Computed values

With r2SCAN, we obtain for MnP-type iridium monosilicide (#62) a volume of 14.1 Å³/atom. As measured, it has a volume of 13.99 Å³/atom (diffraction).

Calculations on SrCaCo4Ga2B2 (#5) with PBEsol yield a volume of 14.6 Å³/atom.

Calculations on Co3Ga4 (C2/m) with r2SCAN yield a volume of 12.7 Å³/atom.

With r2SCAN, we obtain for Y4Si3GeO14 (P21) a volume of 12.4 Å³/atom.

With MACE-MPA-0 (machine-learned potential), we obtain for Ca2Y3LuO8 (#8) a volume of 14.2 Å³/atom.

Calculations on BaIn2P2 (#12) with PBEsol yield a volume of 27.3 Å³/atom. Measurements on BaIn2P2 (P21/m) find a volume of 26.92 Å³/atom (90 K, diffraction).

Calculations on Pd2SeTe3 (#4) with rVV10 yield a volume of 24.7 Å³/atom.

Calculations on Al2Si2S3O3 (#1) with r2SCAN+D4 yield a volume of 14.2 Å³/atom.